According to PBE, MnBaSb2 in I4/mmm (+2.4% (001) biaxial strain) (remark: not the ground state) has an a-axis lattice constant of 4.590 Å, a cell length c of 23.76 Å, a density ρ of 5.780 g/cc, a mean NN distance of 3.080 Å, a minimum first-shell distance around Mn of 2.739 Å and a maximum distance from Mn to its first-shell neighbors of 2.739 Å. Experimentally, unstrained MnBaSb2 (D023, I4/mmm) has a = 4.53, c = 24.34 Å.

According to SevenNet-l3i5 (machine-learned potential), PtFe2Ir in P4/mmm has a V/N of 13.7 Å³ per atom.

At the PBEsol level, GeSi9C2 in Cm (+3% (010) biaxial strain) shows a mean density of states in a window of roughly ±0.4 eV centred on E_F of 0.160 states/eV per atom, a strain-induced change in total energy of 20.73 meV per atom and a mean in-plane stress (negative in compression) of 6.575 GPa.

According to PBEsol, SnHf2O6 in P-3m1 has a m_h* (harmonic average over directions) of 1.001 m₀.

According to rev-vdW-DF2, Si5C4Ge in R3m has a formation energy from the elements of 0.45 eV/atom.

At the r²SCAN level, GeSc2SeTe3 in Imm2 shows a conduction-band effective mass of 0.43 m₀.

At the PBEsol level, GaTlF4 in I-4m2 (remark: without LO-TO splitting) shows a top zone-centre optical mode of 576 cm-1.

At the MACE-MPA-0 (machine-learned potential) level, Fe3Mn in P2/m shows a V/N of 11.4 Å³ per atom.

At the PBE level, GaInP2 in P3m1 shows a density ρ of 4.332 g/cc, a mean NN distance of 2.450 Å, an a-axis lattice constant of 4.042 Å, a cell length c of 13.36 Å and a ⟨d_NN⟩ (P site, 4-fold coordination) of 2.486 Å.

According to PET-MAD-S 1.6 (machine-learned potential), InB3Sb4 in Pm has a bulk modulus K of 74 GPa.

According to LDA, Mo2Se3Te in P3m1 (-3% (0001) biaxial strain) has a computed E_g (direct) of 1.022 eV. In the lab, Mo2Se3Te (alloy, P63/mmc) shows an optical gap of 1.42 eV (1 layer, photoluminescence peak).

According to PW91, NiAs-type molybdenum mononitride in P6_3/mmc (+1.5% (11-20) biaxial strain) has a mean density of states in a window of roughly ±0.2 eV centred on E_F of 0.509 states/eV per atom and an average band velocity magnitude at E_F of 6.534 10⁵ m/s.